Computed values

At the PBEsol level, Au2HgSiTe4 (I-42m) shows a volume per atom of 30.2 Å³/atom.

According to r2SCAN, SrZnSn (P63/mmc) has a volume per atom of 28.2 Å³/atom.

According to PET-OMAD-S (machine-learned potential), Ga1 La1 Pd1 Si1 (R3m) has a volume per atom of 19.9 Å³/atom.

At the HSE06 level, N1 O2 Sr1 V1 (Ima2) shows a volume per atom of 11.9 Å³/atom.

According to SG4, Cd1 Cu2 Ge1 Se1 Te3 (Cm) (-1.5% biaxial strain in the (001) plane) has a volume per atom of 26.2 Å³/atom.

At the MACE-MPA-0 (machine-learned potential) level, C1 Si2 Ti6 (P-62m) shows a volume per atom of 14.1 Å³/atom.

At the PBEsol level, Ge1 Nb7 (Pm-3) shows a volume per atom of 17.3 Å³/atom.

According to PBEsol, Fe1 Ir6 Nb1 (P-6m2) (remark: not the ground state) has a volume per atom of 14.1 Å³/atom.

At the HSE06 level, Ir6 Ru1 Zr1 (P4/mmm) shows a volume per atom of 14.6 Å³/atom.

At the HSE06 level, Cu2AlBSe4 (I-4) (+1.5% uniaxial strain along [001]) shows a volume per atom of 19.5 Å³/atom.

At the HSE06 level, Bi2 Hg1 In1 P2 (Pm) shows a volume per atom of 25.7 Å³/atom.

According to r2SCAN, Au1 Ga1 Te2 (I-42d) has a volume per atom of 30.1 Å³/atom.

According to r2SCAN, B2 N1 P1 (Pmn21) (at 12 GPa) has a volume per atom of 8.2 Å³/atom.

According to PBEsol, Ag1 Au1 Na2 S2 (P-6m2) has a volume per atom of 20.3 Å³/atom.

At the r2SCAN+rVV10 level, cubic spinel ZnV2O4 (remark: not the ground state) shows a volume per atom of 10.4 Å³/atom. Experiment gives it a volume of 10.62 Å³/atom (diffraction).

According to MACE-MPA-0 (machine-learned potential), Ga1 I1 O6 Pb1 (P312) (+1% biaxial strain in the (0001) plane) has a volume per atom of 14.8 Å³/atom.